Y4MgAg (space group P4/mmm)
functional: HSE06
computed band gap: 0.00 eV

K4SiGeP4 (space group I222)
functional: r2SCAN+D3(BJ)
computed band gap: 1.33 eV

FrBe2BO3F2 (space group R32), (0001) in-plane biaxial strain of -1%
functional: BEEF-vdW
computed band gap: 5.44 eV

Br3F (space group Cmc21), P = 6 GPa
functional: PBEsol
computed band gap: 1.04 eV

Lu3ScS8 (space group P1)
functional: DSH
computed band gap: 3.07 eV

Pd3Zn2Al (space group Cmmm), constrained to the Cu3Zn2Al lattice
functional: HSE06
computed band gap: 0.00 eV

LiMgTlO3 (space group Imm2)
functional: HSE06
computed band gap: 2.02 eV

ZrSnO4 (space group Cmmm)
functional: evGW0@r2SCAN
computed band gap: 4.21 eV

InAlPAs (space group R3m)
functional: optB86b-vdW
computed band gap: 1.09 eV

wurtzite BP (space group P63mc)
functional: DD-r2SCANH
computed band gap: 1.75 eV
observed: BP (F-43m): band gap 2.0 eV (300 K)

indium vanadate (InVO4) (space group I41/a)
functional: DD-r2SCANH
computed band gap: 3.66 eV

MgRuNiAl (space group F-43m)
functional: HISS
computed band gap: 0.00 eV

Cs2MgI2Cl2 (space group I4/mmm), -1.5% strain applied along the [100] axis
functional: HISS
computed band gap: 5.04 eV

wurtzite BAs (space group P63mc)
functional: HSE06
computed band gap: 1.80 eV
observed: BAs (zincblende, F-43m): band gap 1.82 eV

CsMgAuS2 (space group Cmme)
functional: PBEsol
computed band gap: 1.97 eV

CsNaLiTaS4 (space group I-4), P = 1 GPa
functional: HSE06
computed band gap: 3.55 eV